First-principles data

ruthenium(VI) oxide (space group #36)
functional: r2SCAN+rVV10
volume: 12 Å^3/atom

ZnAl2SnO6 (space group C2/m)
functional: r2SCAN+rVV10
volume: 10 Å^3/atom

Gd2SnO5 (space group #14)
functional: r2SCAN+rVV10
volume: 14 Å^3/atom

Re3C (space group #194)
functional: r2SCAN
volume: 12 Å^3/atom

Ba2BiSbO6 (space group R-3)
functional: r2SCAN
volume: 16 Å^3/atom
expt.: volume = 15.66 Å³/atom (diffraction)

HfVO3 (space group #148)
functional: r2SCAN+U
volume: 12 Å^3/atom

CaCr2Se4 (space group #227)
functional: r2SCAN+rVV10
volume: 24 Å^3/atom

Ba2Fe3O6(O2) (space group #23)
functional: HSE06
volume: 19 Å^3/atom

ScPtAl (space group #107)
functional: r2SCAN
volume: 17 Å^3/atom

Mg2FeRuO6 (space group #146)
functional: r2SCAN+U
volume: 10 Å^3/atom

Cu2Mg2O3 (space group #6)
functional: r2SCAN
volume: 10 Å^3/atom

Bi3HfIr4O14 (space group R-3m)
functional: r2SCAN
volume: 12 Å^3/atom

ThCuAsSe (space group #14)
functional: r2SCAN
volume: 22 Å^3/atom

Cu2AgP2 (space group #139)
functional: r2SCAN+rVV10
volume: 15 Å^3/atom

BaCo2NbN3 (space group #11)
functional: r2SCAN
volume: 14 Å^3/atom

NiInGe (space group #64)
functional: r2SCAN
volume: 17 Å^3/atom

YCr6Sn2Ge4 (space group #191)
functional: PBEsol
volume: 15 Å^3/atom

RuIrTaSe6 (space group #31)
functional: r2SCAN
volume: 23 Å^3/atom

Au2(O2)F6 (space group #2)
functional: r2SCAN+rVV10
volume: 14 Å^3/atom

Mo7B2 (space group #115)
functional: r2SCAN
volume: 13 Å^3/atom

Sc2GaB2 (space group #47)
functional: r2SCAN
volume: 13 Å^3/atom

Cu3Ga2P4 (space group #166)
functional: r2SCAN+rVV10
volume: 17 Å^3/atom

BiNi4O8 (space group R-3m)
functional: r2SCAN
volume: 12 Å^3/atom

Nb6InBi (space group Pm-3)
functional: r2SCAN+rVV10
volume: 19 Å^3/atom